Computed values

formula  space group  case  expt.  functional  remark  result
Sr$_3$Pt intermetallic  #182  -  -  r²SCAN  -  unit-cell edge length a 7.429 Å; lattice constant c 7.111 Å; density 4.476 g/cc; ⟨d$_{NN}$⟩ 3.014 Å
ZnBa$_2$SeO$_6$  #225  +2.4% uniaxial strain parallel to [001]  -  r2SCAN+D3(BJ)  doubtful: the gap is so narrow that the bands may be crossed or inverted  computed lowest direct bandgap 0.043 eV
bismuth fluoride (BiF$_3$)  #63  -  -  HSE06+D3  -  computed band gap E$_g$ 6.40 eV
NOClF$_4$  #108  P = 1 GPa  -  HSE06+D3  -  average electron effective mass 2.37 mₑ
SO2  Aea2  at 2 GPa  SO2 (Aea2) at ambient pressure: volume = 18.45 Å³/atom (143 K, diffraction)  LDA  -  atomic volume 13.1 Å^3/atom
calcium aluminum oxide (Ca$_3$Al$_2$O$_6$)  #139  -  -  LAK  -  average electron effective mass 0.61 mₑ
copper titanium sulfide (Cu$_2$TiS$_3$)  #9  -  -  PET-OMAD-S (machine-learned potential)  -  bulk modulus B$_0$ 81 GPa
Al$_4$P$_3$Bi  #121  -  -  r²SCAN  -  E$_f$ -0.49 eV atom⁻¹
F  #64  P = 4 GPa  -  HSE06+D3  -  atomic volume 11.9 Å^3/atom
Ga$_7$As$_3$Sb$_4$  #146  -  -  GGA-PBEsol  -  E$_f$ -0.19 eV atom⁻¹
double perovskite RuLuBa$_2$O$_6$  -  P$\bar{1}$ starting geometry  -  r²SCAN  not the ground state  E$_f$ -2.80 eV atom⁻¹
hafnium cobalt germanide (Hf$_2$Co$_3$Ge)  #194  -  -  PBEsol+DMFT  -  computed band gap E$_g$ 0.00 eV
ZrZnPbAl intermetallic  #47  -2.4% biaxial strain parallel to (001)  -  GAM  -  atomic volume 19.3 Å^3/atom
Al$_5$As$_4$Bi  #82  -  -  HSE  -  E$_f$ -0.49 eV atom⁻¹
Cd2Ru3O8  C2/m  -  -  HSEsol  doubtful  atomic volume 11.7 Å^3/atom
RbAgSiH6  P312  -  -  GGA-PBEsol  doubtful: the cell is unstable against strain in DFT  elastic tensor component C$_{11}$ 32.47 GPa; elastic tensor component C$_{12}$ 49.72 GPa; elastic tensor component C$_{13}$ 14.46 GPa; elastic tensor component C$_{33}$ 34.42 GPa; elastic tensor component C$_{44}$ -0.96 GPa